DFT results

Nb3SnS5Se3 (P3m1, No. 156), at 1 GPa; GFN1-xTB (tight binding) (remark: doubtful: it relaxed to a cell whose proportions differ from the given one's by over 8%); volume: 17 Å³/atom
Cs4CdZnSn2 (C2/m, No. 12); SG4; volume: 43 Å³/atom
Y5Ti3N8 (R-3m, No. 166), -1.6% uniaxial strain along [1-100]; PBEsol; volume: 12 Å³/atom
In4AlN5 (Cm, No. 8); PET-OMat-S (machine-learned potential); volume: 15 Å³/atom
wurtzite GeC (P63mc), -0.75% biaxial strain in the (0001) plane; GFN1-xTB (tight binding); volume: 12 Å³/atom
CS2 (Pbcn, No. 60); LDA; volume: 22 Å³/atom
AuGaBrI3 (P1, No. 1); PET-OMat-S+D3(BJ) (machine-learned potential); volume: 36 Å³/atom
Ga6P2AsSb3 (P3m1), +2% biaxial strain in the (0001) plane; PBEsol; volume: 25 Å³/atom
Co7Ni2Cu (P3m1, No. 156); SevenNet-l3i5 (machine-learned potential); volume: 11 Å³/atom
MoS2 (R-3m); r2SCAN+D3(BJ); volume: 18 Å³/atom; vs experiment: MoS2 (R3m): volume 17.68 Å³/atom (diffraction)
Pt4Se7Te (P3m1); rVV10; volume: 22 Å³/atom
red lead (Pb3O4); PET-OMat-S (machine-learned potential); volume: 20 Å³/atom; vs experiment: volume 18.20 Å³/atom (293 K, diffraction)
Ba4AsO6 (R-3c, No. 167); r2SCAN; volume: 18 Å³/atom
LaAu2Li2 (I4/mmm), -0.8% biaxial strain in the (001) plane; TM; volume: 20 Å³/atom
Ba2PdCu3Ga4 (P-4m2, No. 115); PBEsol; volume: 20 Å³/atom
Mg5MnPt6 (Immm); HSE12 (remark: not the ground state); volume: 15 Å³/atom
La6Co2Pd (P-31m, No. 162); HISS; volume: 34 Å³/atom
Pb4SSe2Te (F222); PET-MAD-S 1.6 (machine-learned potential); volume: 30 Å³/atom
TiBi4 (Ibam, No. 72); r2SCAN+D3(BJ); volume: 28 Å³/atom
alpha-PbO2-type MgH2, +1.6% uniaxial strain along [010]; HSE06; volume: 10 Å³/atom; vs experiment: unstrained MgH2 (P42/mnm): volume 10.27 Å³/atom (diffraction)
MgHg3Se2Te2 (Cmm2, No. 35); BEEF-vdW; volume: 34 Å³/atom
CsNa2SbSe4 (I-42m, No. 121); r2SCAN; volume: 34 Å³/atom
Mg2CdZnS4 (Cm, No. 8), at 3 GPa; PBEsol; volume: 21 Å³/atom
In2Ga2SSe5 (Cm, No. 8); r2SCAN+D3(BJ); volume: 24 Å³/atom